First-principles data

VWIr<sub>4</sub> [P2/m, No. 10], superlattice period 1 + 1 by DFT-r2SCAN → atomic volume 14.3 Å^3/atom
dinickel boride [I4/mcm, No. 140] by rev-vdW-DF2 → theoretical electronic band gap 0.00 eV; vs measured: band gap 0 eV (metallic, no gap)
In2H2SeS [P-1], 2 + 2 superlattice by HSE06+D3 → CBM effective mass 0.29 m0
Hf<sub>2</sub>Cu<sub>2</sub>SnSiP<sub>2</sub> [P-4m2, No. 115] by DFT-PBEsol → E<sub>form</sub> -0.59 eV atom⁻¹
3R-MoSe2 [R3m] by HSE06+D3(BJ) → theoretical electronic band gap 1.39 eV; vs measured: MoSe2 (R3m): optical gap 1.54 eV (nanostructure, 1 layer, photoluminescence)
Sr<sub>2</sub>Cu<sub>2</sub>AlGaN<sub>2</sub> [P4mm, No. 99], superlattice period 1 + 1 by DFT-PBEsol → E<sub>form</sub> -0.50 eV atom⁻¹
Ta<sub>3</sub>Ti<sub>3</sub>Ge<sub>2</sub> [R-3, No. 148], superlattice period 2 + 2 by DFT-PBEsol → atomic volume 16.1 Å^3/atom
La<sub>4</sub>Zn<sub>2</sub>Al [R-3m, No. 166] by HISS → atomic volume 29.7 Å^3/atom
LaCuAu2 [Cmcm] by DFT-HSE06 → atomic volume 21.8 Å^3/atom
Ti<sub>2</sub>CoAl<sub>2</sub> [I4mm, No. 107] by GAM → E<sub>form</sub> -0.38 eV atom⁻¹
ordered PdAl<sub>0.5</sub>Ga<sub>0.5</sub> [P4/mmm, No. 123], superlattice period 2 + 2 by DFT-HSE06 (remark: doubtful: the k-mesh, or the interpolation on it, may be too coarse) → Voigt–Reuss–Hill shear modulus 40.05 GPa, aggregate Young's modulus Y (VRH) 110.7 GPa
Zr<sub>2</sub>PdAuGa<sub>2</sub> [P-3m1, No. 164], superlattice period 2 + 2 by DFT-PBEsol → E<sub>form</sub> -0.72 eV atom⁻¹